Q: What does r²SCAN give for anatase TiO$_{2}$ [I4$_{1}$/amd] (-1% equibiaxial strain in (001))?
A: The volume is 11 Å³/atom.
Measurements on unstrained TiO2 (I41/amd) find a volume of 11.36 Å³/atom (diffraction).

Task: estimate the PBEsol result for C1 Pb1 Zr3 [Cmcm] (-0.8% equibiaxial strain in (010)).
Answer: volume 19 Å³/atom

Q: What does PBEsol give for monoclinic Ag$_{2}$CO$_{3}$ (-1% uniaxial deformation along [001]) (remark: doubtful: it relaxed to a cell whose proportions differ from the given one's by over 8%)?
A: The volume is 12 Å³/atom.
Experimentally, unstrained Ag2CO3 (P21/m) has a volume of 12.57 Å³/atom (diffraction).

Q: What does PBEsol give for Mg2 O3 Zn1 [I4/mmm] (+1% equibiaxial strain in (100))?
A: The volume is 10 Å³/atom.

Task: estimate the EAM (force field) result for Co5Ni3Cu2 [Amm2].
Answer: volume 11 Å³/atom

Q: What does r²SCAN give for Y4AuZn [P4/mmm]?
A: The volume is 27 Å³/atom.

Task: estimate the r²SCAN+D3(BJ) result for As1 Au1 S1 [Pca2$_{1}$] (-1.5% equibiaxial strain in (001)).
Answer: volume 21 Å³/atom

Q: What does GFN1-xTB (tight binding) give for Ag9 Cu1 [C2/m]?
A: The volume is 18 Å³/atom.

Q: What does PBEsol give for Hf3Ru4Al [R-3m]?
A: The volume is 16 Å³/atom.

Q: What does LDA give for In1 N2 Sc1 [P-3m1]?
A: The volume is 14 Å³/atom.

Task: estimate the PBEsol result for Co1 Ru2 Sb1 [Fm-3m] (+2% equibiaxial strain in (111)).
Answer: volume 15 Å³/atom

Q: What does r²SCAN give for Ag2 Hg1 S2 Se2 Sn1 [C2]?
A: The volume is 26 Å³/atom.